DFT results

Calculations on CuAlSn (I4mm) with r2SCAN+D3(BJ) (remark: doubtful: it includes the strain energy of another functional's geometry) yield a ΔH<sub>f</sub> of 0.17 eV per atom.
With DFT-LDA, we obtain for ZrTaTe<sub>4</sub> (P-3m1, No. 164) (-1.5% uniaxial strain along [11-20]) a calculated energy band gap of 0.00 eV.
Calculations on CuAu-I Ga<sub>0.5</sub>Al<sub>0.5</sub>As with DFT-LDA yield a unit cell dimension a of 3.974 angstrom, a c lattice constant of 5.612 angstrom, a density of 4.620 g/cm^3, a mean distance to the closest neighbouring atom of 2.432 angstrom, a shortest center-to-vertex distance in the As coordination polyhedron of 2.432 angstrom and a distance from arsenic to the furthest atom in its first coordination sphere of 2.433 angstrom.
Calculations on MoReS<sub>4</sub> (Cm, No. 8) with GGA-PBEsol (remark: doubtful: it includes the strain energy of another functional's geometry) yield a ΔH<sub>f</sub> of -0.68 eV per atom.
Calculations on BaMg2Al2 (Cm) with revTPSS yield a calculated energy band gap of 0.00 eV.
With PET-OMat-S (machine-learned potential), we obtain for Zr<sub>2</sub>VN<sub>3</sub> (P-3m1, No. 164) a stiffness matrix element C44 of 161.0 GPa, a Poisson's ratio (Voigt–Reuss–Hill average) of 0.275, a longitudinal wave speed c<sub>L</sub> in a polycrystal of 7.653 km s⁻¹, a S-wave velocity of the polycrystalline material of 4.264 km s⁻¹ and an elastic Debye temperature θ<sub>D</sub> of 634.3 K.
Calculations on ordered Hf<sub>0.25</sub>Zr<sub>0.75</sub>O<sub>2</sub> (Pmm2, No. 25) with SevenNet-0 (machine-learned potential) yield a volume of 11.6 Å³ per atom.
Calculations on Li<sub>2</sub>Pt<sub>7</sub>Pd<sub>7</sub> (C2, No. 5) with PET-OMat-S (machine-learned potential) yield a Hill-averaged shear modulus G<sub>H</sub> of 58.74 GPa and an E<sub>Hill</sub> of 158.2 GPa.
With WC, we obtain for NbCoAl<sub>2</sub> (P4/mmm, No. 123) (remark: doubtful) a spin polarization ratio near the Fermi energy of -18.70 % and a maximum atom-resolved spin moment of 0.438 Bohr magnetons.
Calculations on LiLaIn<sub>6</sub> (P4/mmm, No. 123) (+3% uniaxial strain along [110], other dimensions held) with RPBE yield a N(E) within ~0.2 eV of E<sub>F</sub> of 0.485 states/eV per atom.
Calculations on SrCo<sub>2</sub>ZrO<sub>6</sub> (P4/mmm, No. 123) (at 3 GPa) with GGA-PBEsol yield a volume of 9.9 Å³ per atom.
With GGA-PBE, we obtain for Sr<sub>2</sub>TiVO<sub>6</sub> (P4/mmm, No. 123) a N(E) within ~0.2 eV of E<sub>F</sub> of 0.228 states/eV per atom, a spin polarization ratio near the Fermi energy of 59.84 % and a maximum atom-resolved spin moment of 0.829 Bohr magnetons.
With DFT-LDA, we obtain for ordered Ta<sub>1.5</sub>Nb<sub>0.5</sub>O<sub>5</sub> (Pm, No. 6) (+1.6% biaxial strain in the (001) plane) a distance from niobium to the furthest atom in its first coordination sphere of 2.164 angstrom and a (001) out-of-plane strain of -1.228 %.
With MACE-MPA-0 (machine-learned potential), we obtain for Sn4S2SeTe (C2/m) (remark: without LO-TO splitting) a highest optical phonon frequency at Γ of 163 1/cm.
With GGA-PBE, we obtain for ordered Sn<sub>0.5</sub>Si<sub>0.5</sub>C<sub>4</sub> (P1, No. 1) (P1 order with 80% unlike pairs) (remark: doubtful: it includes the strain energy of another functional's geometry) a ΔH<sub>f</sub> of 0.83 eV per atom.
With r2SCAN meta-GGA, we obtain for ordered Sn<sub>0.25</sub>Ge<sub>0.75</sub>Te (Cm, No. 8) a calculated energy band gap of 0.55 eV.
With GGA-PBE, we obtain for V2PBr (Amm2) (at 5 GPa) a calculated energy band gap of 0.00 eV.
With PBE+D3(BJ), we obtain for SbGaSe<sub>2</sub>Te (Cm, No. 8) (+2% biaxial strain in the (100) plane) a calculated energy band gap of 0.00 eV.
Calculations on Co<sub>6</sub>PdGaN<sub>2</sub> (P4/mmm, No. 123) with GGA-PBE yield a N(E) within ~0.2 eV of E<sub>F</sub> of 1.049 states/eV per atom, a spin polarization ratio near the Fermi energy of -58.90 % and a maximum atom-resolved spin moment of 1.422 Bohr magnetons.
With r2SCAN meta-GGA, we obtain for AsNbO<sub>4</sub> (P-1, No. 2) a static relative permittivity of 19.1.
Calculations on ordered Ta<sub>0.5</sub>Nb<sub>0.5</sub>B (Amm2, No. 38) with GGA-PBEsol yield a volume of 11.1 Å³ per atom.
With GGA-PBEsol, we obtain for wurtzite MgO (P63mc) a stiffness matrix element C33 of 105.4 GPa, a stiffness matrix element C44 of 61.56 GPa, a Poisson's ratio (Voigt–Reuss–Hill average) of 0.339, a longitudinal wave speed c<sub>L</sub> in a polycrystal of 7.723 km s⁻¹, a S-wave velocity of the polycrystalline material of 3.812 km s⁻¹ and an elastic Debye temperature θ<sub>D</sub> of 559.1 K. Experiment gives MgO (Fm-3m) a Poisson's ratio of 0.175, a transverse speed of sound of 6.05 km/s (Voigt-Reuss-Hill average of measured elastic constants) and a Debye temperature of 950 K (from elastic constants, approximate value). Experiment gives MgO (periclase, Fm-3m) a longitudinal speed of sound of 9.661 km/s (polycrystal, 298 K, ultrasonic interferometry).
Calculations on In7AlP7As (Pm) with r2SCAN meta-GGA yield a harmonic average of the effective mass of holes over crystal directions of 0.198 m_0.
Calculations on YF<sub>3</sub> (R-3c, No. 167) with PET-OMat-S (machine-learned potential) (remark: doubtful) yield a volume of 20.9 Å³ per atom. Experiment gives YF3 (Pnma) a volume of 11.96 Å³/atom (diffraction).
Calculations on ordered Ge<sub>0.5</sub>Si<sub>2.5</sub>N<sub>4</sub> (Pm, No. 6) (+3% uniaxial strain along [010]) with GGA-PBE yield a minimum optical phonon frequency ω<sub>min</sub> at the Γ point (imaginary modes negative) of 147.9 1/cm.
With MACE-MPA-0 (machine-learned potential), we obtain for ordered Si<sub>0.5</sub>Ge<sub>0.5</sub> (Cm, No. 8) a volume of 21.7 Å³ per atom.
With PET-OMat-S (machine-learned potential), we obtain for ordered Zr<sub>0.5</sub>Ti<sub>0.5</sub>O<sub>2</sub> (C2/m, No. 12) (-0.75% biaxial strain in the (010) plane) a strain energy E<sub>s</sub> of 1.484 meV atom⁻¹ and a mean biaxial stress (tension positive) of -2.342 GPa.
With r2SCAN meta-GGA, we obtain for HfZrMo2Si2 (Pmc21) (-1.6% biaxial strain in the (001) plane) a N(E) within ~0.4 eV of E<sub>F</sub> of 0.413 states/eV per atom, a strain energy E<sub>s</sub> of 9.498 meV atom⁻¹ and a mean biaxial stress (tension positive) of -5.707 GPa.
With GGA-PBEsol, we obtain for LuTa<sub>3</sub>O<sub>9</sub> (P2<sub>1</sub>/m, No. 11) (-0.75% biaxial strain in the (100) plane) (remark: doubtful) a conduction-band effective mass of 1.07 m_0.
With r2SCAN meta-GGA, we obtain for ZrV3Si2Ge2 (Pm) (on the lattice of ZrTi3Si2Ge2) a N(E) within ~0.2 eV of E<sub>F</sub> of 0.687 states/eV per atom, a spin polarization ratio near the Fermi energy of 35.65 % and a maximum atom-resolved spin moment of 1.509 Bohr magnetons.
Calculations on BaSr<sub>3</sub>V<sub>2</sub>O<sub>8</sub> (Cm, No. 8) with r2SCAN meta-GGA yield a total magnetic moment per atom of 0.00 μB per atom.
Calculations on VMo<sub>3</sub>Ge<sub>4</sub>Si<sub>4</sub> (Imm2, No. 44) with GGA-PBEsol (remark: doubtful: it includes the strain energy of another functional's geometry) yield a ΔH<sub>f</sub> of -0.38 eV per atom.